Calculated properties

Compound & Symmetry & Functional & Remark & Result & experiment \\
\hline
rhombohedral Ca2CdZn2O5 (calcium cadmium zinc oxide) & R3m, rhombohedral & MACE-MPA-0 (machine-learned potential) & - & G_VRH 18.89 GPa; Hill Young's modulus E_H 52.83 GPa; C11 125.7 GPa; C12 72.43 GPa; C13 60.28 GPa; C33 142.2 GPa & - \\
orthorhombic Rh-Co compound RhCo & Imma, orthorhombic & SevenNet-l3i5 (machine-learned potential) & - & G_VRH 86.12 GPa; Hill Young's modulus E_H 223.2 GPa; ω_max(Γ) of the simulation cell 288.6 cm⁻¹; energy relative to the ordered R-3m structure -8.606 meV per atom; Poisson's ratio (Hill) 0.296; longitudinal acoustic velocity (polycrystalline average) 5.258 km s⁻¹ & - \\
HfGeN2 & P4/mmm & PET-OMAD-S (machine-learned potential) & - & G_VRH 97.41 GPa; Hill Young's modulus E_H 253.8 GPa; C11 373.7 GPa; C12 131.2 GPa; C13 124.5 GPa; C33 423.2 GPa & - \\
orthorhombic SiWO4 & Cmmm, orthorhombic & SevenNet-0 (machine-learned potential) & - & G_VRH 78.28 GPa; Hill Young's modulus E_H 211.2 GPa; Poisson's ratio (Hill) 0.349; longitudinal acoustic velocity (polycrystalline average) 6.617 km s⁻¹; polycrystalline transverse sound velocity 3.189 km s⁻¹; Debye characteristic temperature from elastic data 496.7 K & - \\
Bi2O2S & I4/mmm & GGA-PBEsol & - & G_VRH 22.46 GPa; Hill Young's modulus E_H 62.37 GPa; C11 173.0 GPa; C12 82.27 GPa; C13 47.69 GPa & - \\
rhombohedral ordered Sc0.5In0.5N & R-3m, rhombohedral & PET-OMat-S (machine-learned potential) & - & G_VRH 94.55 GPa; Hill Young's modulus E_H 240.6 GPa; C11 342.4 GPa; C12 107.1 GPa; C13 92.28 GPa; C33 319.9 GPa & - \\
AuIn2 & Fm-3m & MACE-MPA-0 (machine-learned potential) & - & G_VRH 16.58 GPa; Hill Young's modulus E_H 44.99 GPa; C11 75.22 GPa; C12 40.72 GPa; C44 16.16 GPa & - \\
GeZrO4 & P4/nbm & MACE-MPA-0 (machine-learned potential) & - & G_VRH 70.96 GPa; Hill Young's modulus E_H 192.1 GPa; Poisson's ratio (Hill) 0.354; longitudinal acoustic velocity (polycrystalline average) 7.309 km s⁻¹; polycrystalline transverse sound velocity 3.476 km s⁻¹; Debye characteristic temperature from elastic data 527.7 K & - \\
rock-salt zirconium mononitride & Fm-3m, cubic & MACE-MPA-0 (machine-learned potential) & - & G_VRH 127.1 GPa; Hill Young's modulus E_H 326.0 GPa; C11 482.8 GPa; C12 133.6 GPa; C44 102.5 GPa & shear modulus 157 GPa (cubic rocksalt), Young's modulus 510 GPa (fcc), C11 471 GPa (rock salt), C12 88 GPa (295 K, neutron scattering), C44 138 GPa (rock salt) \\
hexagonal MoWS2Te2 & P-6m2, hexagonal & LDA & - & G_VRH 40.10 GPa; Hill Young's modulus E_H 97.47 GPa; C11 179.7 GPa; C12 64.64 GPa; C13 14.48 GPa; C33 60.43 GPa & - \\
rhombohedral MnZnSSe & R3m, rhombohedral & PET-OMat-S (machine-learned potential) & not the ground state & G_VRH 23.64 GPa; Hill Young's modulus E_H 63.61 GPa; C11 103.3 GPa; C12 47.11 GPa; C13 47.18 GPa; C33 131.2 GPa & - \\
CuPt-ordered Ga0.5Al0.5As & - & GGA-PBEsol & - & G_VRH 37.98 GPa; Hill Young's modulus E_H 95.37 GPa; C11 120.0 GPa; C12 39.50 GPa; C13 30.84 GPa & - \\
trigonal elemental selenium & P3221, trigonal & rev-vdW-DF2 & - & G_VRH 15.80 GPa; Hill Young's modulus E_H 38.93 GPa; C11 30.26 GPa; C12 8.80 GPa; C13 23.83 GPa & shear modulus 9 GPa, Young's modulus 23.4 GPa (hexagonal, isotropic average of single-crystal elastic constants, ultrasonics), C11 18.7 GPa (hexagonal, single crystal, 300 K), C12 7.3 GPa (trigonal, single crystal, 298 K), C13 25.2 GPa (trigonal, single crystal, 298 K) \\
monoclinic PtSn3S6Se2 & Cm, monoclinic & PET-MAD-S 1.6+D3(BJ) (machine-learned potential) & - & G_VRH 24.48 GPa; Hill Young's modulus E_H 61.42 GPa; Poisson's ratio (Hill) 0.254 & - \\
AgBiCl4 & C2/m & PET-MAD-S 1.6+D3(BJ) (machine-learned potential) & - & G_VRH 8.21 GPa; Hill Young's modulus E_H 21.37 GPa; Poisson's ratio (Hill) 0.301 & - \\
trigonal InGa5As6 (indium gallium arsenide) & P3m1, trigonal & GFN1-xTB (tight binding) & - & G_VRH 26.42 GPa; Hill Young's modulus E_H 68.98 GPa; C11 96.64 GPa; C12 43.03 GPa; C13 32.31 GPa; C33 124.1 GPa & - \\
rhombohedral LaGaSc2O6 (lanthanum gallium scandium oxide) & R3, rhombohedral & MACE-MPA-0+D3(BJ) (machine-learned potential) & - & G_VRH 66.63 GPa; Hill Young's modulus E_H 175.0 GPa; C11 280.2 GPa; C12 139.1 GPa; C13 95.10 GPa; C33 213.9 GPa & - \\
orthorhombic SnGeSeTe & Pmm2, orthorhombic & GGA-PBEsol & - & G_VRH 23.15 GPa; Hill Young's modulus E_H 58.89 GPa; Poisson's ratio (Hill) 0.272; longitudinal acoustic velocity (polycrystalline average) 3.497 km s⁻¹; polycrystalline transverse sound velocity 1.957 km s⁻¹; Debye characteristic temperature from elastic data 215.3 K & - \\
monoclinic AlTiIn2SbAs3 & Cm, monoclinic & MACE-MPA-0 (machine-learned potential) & - & G_VRH 11.54 GPa; Hill Young's modulus E_H 31.53 GPa & - \\
cubic LiGaF4 (lithium gallium fluoride) & P-43m, cubic & GGA-PBEsol & - & G_VRH 11.73 GPa; Hill Young's modulus E_H 32.42 GPa; C11 49.50 GPa; C12 43.79 GPa; C44 26.95 GPa & - \\
tetragonal BaO2 & I4/mmm & MACE-MPA-0 (machine-learned potential) & - & G_VRH 39.15 GPa; Hill Young's modulus E_H 101.6 GPa; C11 136.1 GPa; C12 60.32 GPa; C13 52.53 GPa; C33 151.8 GPa & - \\
tetragonal NaLaTa2O6 (sodium lanthanum tantalum oxide) & P4/mmm, tetragonal & SevenNet-l3i5 (machine-learned potential) & - & G_VRH 58.41 GPa; Hill Young's modulus E_H 158.7 GPa; C11 351.1 GPa; C12 99.07 GPa; C13 99.87 GPa; C33 381.8 GPa & - \\
orthorhombic Mn-Cu compound MnCu3 & Cmmm, orthorhombic & SevenNet-0 (machine-learned potential) & not the ground state & G_VRH 30.38 GPa; Hill Young's modulus E_H 80.35 GPa; Poisson's ratio (Hill) 0.322; longitudinal acoustic velocity (polycrystalline average) 3.754 km s⁻¹; polycrystalline transverse sound velocity 1.922 km s⁻¹; Debye characteristic temperature from elastic data 277.0 K & - \\
rhombohedral Zn3Cd2S3Se2 & R3m, rhombohedral & Stillinger-Weber (force field) & - & G_VRH 33.21 GPa; Hill Young's modulus E_H 86.59 GPa; C11 123.4 GPa; C12 50.52 GPa; C13 47.71 GPa; C33 122.9 GPa & - \\